DFT results

| Formula | Symmetry | System | Theory | Atomic volume [Å³/atom] | experimental value |
|---|---|---|---|---|---|
| thortveitite (Sc2Si2O7) | C2/m | at 3 GPa | rigid-ion Morse (force field) | 11.5 | Sc2Si2O7 (C2/m) at ambient pressure: volume 11.47 Å³/atom (diffraction) |
| ordered In0.75Ga0.25 | I4/mmm | - | r²SCAN | 24.2 | - |
| Cd4SnS5 | I4/mmm | under 1 GPa | r²SCAN | 20.8 | - |
| ZrOsIrAl | F-43m | - | PET-OMAD-S (machine-learned potential) | 15.4 | - |
| ordered Zr0.5Ti0.5Te2 | P2/m | - | HSE06+D3(BJ) | 26.1 | - |
| VCuAl2 | P4/mmm | - | PBEsol | 13.3 | - |
| KInP2S6 | Imm2 | - | LDA | 22.1 | - |
| RbCdIrBr6 | P312 | - | TM | 34.0 | - |
| RuGeSi | P-62m | - | HSE06 | 14.4 | - |
| Cs2H2TeSe | P1 | - | SevenNet-0+D3(BJ) (machine-learned potential) | 34.5 | - |
| B19 MoIr | - | - | HSEsol | 14.2 | volume 14.64 Å³/atom (diffraction) |
| ordered BCl1.5I1.5 | P-6 | under 1 GPa | optPBE-vdW | 32.1 | - |
| Hf4CN3 | I4/mmm | - | r²SCAN | 11.8 | - |
| full-Heusler ScNi2In | - | - | TM | 14.9 | - |
| ordered CdBr1.5Cl1.5 | C2 | under 1.5 GPa | PBEsol | 27.2 | - |
| La3CuSnSe7 | P63 | - | r²SCAN | 26.7 | - |